Li3Sc3USe8 [#166] | r²SCAN shifted to the HSE06 gap | refractive index at 589 nm (across c) 2.21 | refractive index at 589 nm (along c) 2.51
Ba4Re6O19 [#197] | r2SCAN meta-GGA | electrons per atom (filled shells, Ba 5p) 5.9 | band centre from the Fermi level (filled shells, Ba 5p) -12.03 eV | electrons per atom (filled shells, Re 5d) 4.4 | band centre from the Fermi level (filled shells, Re 5d) -5.19 eV | electrons per atom (filled shells, O 2p) 4.9 | band centre from the Fermi level (filled shells, O 2p) -4.89 eV
Li3GaAs2 [#72] | r2SCAN meta-GGA | quadrupole coupling size (As) 104 MHz | highest NQR line (As) 52.5 MHz
Ba2MgFe2B2P4O18 [P-1] | r²SCAN+U | calculated band gap 3.7 eV
Pd5AgAl6 [#10] | r2SCAN meta-GGA | elastic constant (C44) 86.6 GPa | elastic constant (C55) 27.2 GPa | elastic constant (C66) 88.6 GPa | elastic constant (C15) -0.9 GPa | elastic constant (C25) 0.5 GPa | elastic constant (C35) -0.6 GPa
MnGa2S4 (manganese thiogallate) [#121] | r2SCAN meta-GGA | volume 22 Å³ per atom [experimental value: MnGa2S4 (C2/c): volume 20.77 Å³/atom (diffraction)]
Eu2CuO4 [I4/mmm] | r²SCAN shifted to the HSE06 gap | calculated onset above band gap 0.56 eV | onset of direct absorption at 10 per μm 3.35 eV | direct absorption at 589 nm 0.00 per μm | efficiency of an ideal solar cell 0.5 μm thick by direct absorption 3.2 %
Au4SnSb3 [#221] | r2SCAN meta-GGA | electrons per atom (filled shells, Au 5d) 9.6 | band centre from the Fermi level (filled shells, Au 5d) -4.88 eV | electrons per atom (filled shells, Sn 5s) 1.8 | band centre from the Fermi level (filled shells, Sn 5s) -7.08 eV | electrons per atom (filled shells, Sn 5p) 2.5 | band centre from the Fermi level (filled shells, Sn 5p) -3.54 eV
TiNbS4 [#12] | r²SCAN+rVV10 | mean Bader charge (Ti) 1.80 e | mean Bader charge (Nb) 1.91 e | mean Bader charge (S) -0.93 e
KLaTe2 [#166] | r²SCAN+rVV10 | mean Bader charge (K) 0.80 e | mean Bader charge (La) 1.76 e | mean Bader charge (Te) -1.28 e
KBeTiTe3 [#11] | r²SCAN+rVV10 | spin polarisation of current 100 %
VI2Br [#38] | r²SCAN+U+rVV10 shifted to the HSE06 gap | calculated onset above band gap 0.08 eV | onset of direct absorption at 10 per μm 2.05 eV | direct absorption at 589 nm 15 per μm | efficiency of an ideal solar cell 0.5 μm thick by direct absorption 24.5 %